DFT results

- indium selenochloride [Pmmn, #59], at the lattice parameters of ScSeCl: HSE06+D3 strong-absorption edge at α = 10 × 10⁴ cm⁻¹ 3.552 eV, optical reflectance for 589 nm light 18.18 %, n at 589 nm 2.486, 589 nm extinction coefficient 0.032, n at 193 nm 2.286, 193 nm extinction coefficient 1.319
- γ-trigermanium tetranitride [Fd-3m, #227]: r²SCAN50 strong-absorption edge at α = 10 × 10⁴ cm⁻¹ 7.230 eV, optical reflectance for 589 nm light 13.40 %, n at 589 nm 2.155, 589 nm extinction coefficient 0.000, n at 193 nm 2.503, 193 nm extinction coefficient 0.003; vs measured: refractive index 2.4 (Brillouin scattering combined with laser ultrasonics)
- ordered Mg0.5Hg0.25Zn0.25S [Cm, #8], biaxially strained by +3% in the (010) plane, cell otherwise fixed: HSE strong-absorption edge at α = 10 × 10⁴ cm⁻¹ 3.371 eV, optical reflectance for 589 nm light 16.63 %, n at 589 nm 2.377, 589 nm extinction coefficient 0.010, n at 193 nm 2.717, 193 nm extinction coefficient 1.025
- Zn3Se2Te [I-4m2, #119], uniaxial strain ∥ [100]: +3%: WC strong-absorption edge at α = 10 × 10⁴ cm⁻¹ 2.328 eV, optical reflectance for 589 nm light 29.10 %, n at 589 nm 3.310, 589 nm extinction coefficient 0.315, n at 193 nm 1.789, 193 nm extinction coefficient 2.247
- antimony sesquioxide [C2/m, #12]: r²SCAN+D3(BJ) strong-absorption edge at α = 10 × 10⁴ cm⁻¹ 2.754 eV, optical reflectance for 589 nm light 23.39 %, n at 589 nm 2.873, 589 nm extinction coefficient 0.012, n at 193 nm 1.946, 193 nm extinction coefficient 1.387; vs measured: Sb2O3 (senarmontite): refractive index 2.087 (at 589 nm, natural mineral)
- GaPtTiLi [F-43m, #216]: r²SCAN strong-absorption edge at α = 10 × 10⁴ cm⁻¹ 1.752 eV, optical reflectance for 589 nm light 63.30 %, n at 589 nm 6.270, 589 nm extinction coefficient 3.934, n at 193 nm 1.208, 193 nm extinction coefficient 2.855
- ordered Mg0.4Cd0.4Zn0.2S [Imm2, #44]: AK13 strong-absorption edge at α = 10 × 10⁴ cm⁻¹ 4.539 eV, optical reflectance for 589 nm light 12.17 %, n at 589 nm 2.072, 589 nm extinction coefficient 0.000, n at 193 nm 2.127, 193 nm extinction coefficient 1.045
- YPb2SbO6 [Fm-3m, #225]: GW (G₀W₀@r²SCAN) strong-absorption edge at α = 10 × 10⁴ cm⁻¹ 3.936 eV, optical reflectance for 589 nm light 17.78 %, n at 589 nm 2.458, 589 nm extinction coefficient 0.000, n at 193 nm 2.152, 193 nm extinction coefficient 1.724